At the r2SCAN level, tetragonal RaBaCoF₆ (space group I4mm) shows a highest magnetic moment on any atom of 2.53 Bohr magnetons and a μ_0M of 0.00 T.
According to PBE, cubic ScCrRh₆C (space group F4̄3m) has a ΔH_f of -0.33 eV/atom.
According to PBE, rhombohedral Ti₃Pt₄ (space group R3̄) has a ΔH_f of -0.89 eV/atom.
At the r2SCAN+D4 level, GeCl4 (space group P21/c) shows a mass per unit volume of 2.43 g/cm^3 and a decomposition energy ΔE_d (compound minus competing phases) of -339 meV/atom.
According to r2SCAN+rVV10, tetragonal CsPb₂Cl₅ has a mass per unit volume of 5.08 g/cm^3, a decomposition energy ΔE_d (compound minus competing phases) of -20 meV/atom and a cohesive energy E_c of 3.40 eV/atom.
At the a learned potential, on a structure that the potential relaxed and DFT didn't level, orthorhombic MgOsGe₂ (space group Cmcm) shows a mean atomic volume of the structure optimised with a machine-learned potential and not with DFT of 15.77 Å^3/atom, a MLIP formation energy (MLIP-relaxed structure, no DFT relaxation) of -0.155 eV/atom and a MLP-predicted formation energy with respect to competing phases for a structure relaxed by the MLP only, without DFT of 24 meV/atom.
According to r2SCAN, tetragonal Li₅CSe₂ (space group I4/m) has a mass per unit volume of 2.57 g/cm^3, a decomposition energy ΔE_d (compound minus competing phases) of 29 meV/atom and a cohesive energy E_c of 3.64 eV/atom.
According to r2SCAN+D4, triclinic Hg₉O₈F₂ (space group P1̄) (spin-unpolarized) has a calculated band-gap energy of 1.63 eV.
According to r2SCAN, monoclinic NaV₂O₄ (space group C2/m) has an atomic volume of 11.6 Å^3/atom. Experiment gives NaV2O4 (C2/c) a volume of 11.58 Å³/atom (293 K, diffraction).
At the PBE level, rhombohedral K₃Mo₂F₉ (space group R3m) shows an atomic volume of 16.7 Å^3/atom.
At the r2SCAN+U fit to orders, Monte Carlo level, monoclinic VOF (space group Cm) (transition: Curie) shows a Curie temperature from exchange parameters fitted to energies of magnetic configurations of 267 K.
At the r2SCAN level, dorallcharite (TlFe₃(SO₄)₂(OH)₆) shows a ΔH_f of -1.38 eV/atom.
According to r2SCAN, monoclinic ordered Rb₀.₅Na₃.₅CoO₃ (space group C2/m) has a mass per unit volume of 3.08 g/cm^3, a decomposition energy ΔE_d (compound minus competing phases) of -4 meV/atom and a cohesive energy E_c of 3.56 eV/atom.
At the r2SCAN level, monoclinic La₂GaPS₆ (space group Pc) shows a ΔH_f of -1.53 eV/atom.
At the PBE level, Pt5Sn (space group P-3m1) shows a K_0 of 214 GPa.
At the r2SCAN level, FeGa2 (space group I4/mmm) shows a highest magnetic moment on any atom of 2.41 Bohr magnetons, a μ_0M of 0.00 T, an absolute value of the spin polarization at E_F of 0.0 % and an energy advantage of parallel spin alignment over the best alternative arrangement of -21 meV per magnetic atom.
At the r2SCAN level, triclinic AgHg(SeO₄)₂ (space group P1̄) shows a ΔH_f of -0.53 eV/atom.
According to r2SCAN+U, CrOF (space group Pmn21) has a mass per unit volume of 4.58 g/cm^3 and a decomposition energy ΔE_d (compound minus competing phases) of 47 meV/atom.
According to r2SCAN+D3, Mg(OH)2·H2O (space group C2) (species: H2O, start: crystal) has a total releasable H₂O content by weight of 47.2 %.
According to PBE against the same mixture, SiB6O11 (space group C2) (compare: mixture) has a PBE energy relative to the mixture of competing phases of -14 meV/atom.
According to r2SCAN, monoclinic YCo₃OsB₄ (space group Pc) (spin-unpolarized) has a calculated band-gap energy of 0.00 eV.
According to HSE06, hexagonal SrO (space group P6₃/mmc) has a calculated E_g (direct) of 4.84 eV, a mass per unit volume of 5.06 g/cm^3 and a decomposition energy ΔE_d (compound minus competing phases) of 50 meV/atom. Measurements on SrO (Fm-3m) find a smallest direct gap of 5.79 eV (at X, at an unstated temperature, by optical measurements, on a single crystal). Measurements on SrO (rock-salt, Fm-3m) find a density of 5.1 g/cm³.
According to r2SCAN+rVV10, rhombohedral NiV₂Br₆ (space group R3̄) has a splitting between majority- and minority-spin CBMs of 0.00 eV.
According to r2SCAN+U, CsCoCrF6 (space group C2/m) has a ΔH_f of -2.89 eV/atom.
According to r2SCAN+rVV10, monoclinic CsCu₃S₂ (space group C2/m) has a ΔH_f of -0.59 eV/atom.
According to r2SCAN+rVV10, monoclinic BaSiP₂ (space group C2/c) has an atomic volume of 24.8 Å^3/atom.
According to r2SCAN+rVV10, PbFCl-type CaBrF (space group P4/nmm) has an atomic volume of 19.8 Å^3/atom.
According to r2SCAN, MnFeCrS4 (space group Imma) has an atomic volume of 18.4 Å^3/atom.
According to r2SCAN, Ca6Ni16P7 (space group Fm-3m) has an atomic volume of 13.2 Å^3/atom.
At the r2SCAN level, orthorhombic VRhPt (space group Cmmm) shows an atomic volume of 14.1 Å^3/atom.
At the r2SCAN+U level, monoclinic Li₃Ni₂MoO₆ (space group C2/m) shows a mass per unit volume of 4.98 g/cm^3 and a decomposition energy ΔE_d (compound minus competing phases) of 41 meV/atom.
At the r2SCAN+rVV10 level, tetragonal BiCdO₂I (space group P4/nmm) shows a mass per unit volume of 7.55 g/cm^3, a decomposition energy ΔE_d (compound minus competing phases) of 206 meV/atom, a cohesive energy E_c of 3.19 eV/atom and a DOS at E_F of 0.17 per eV per atom.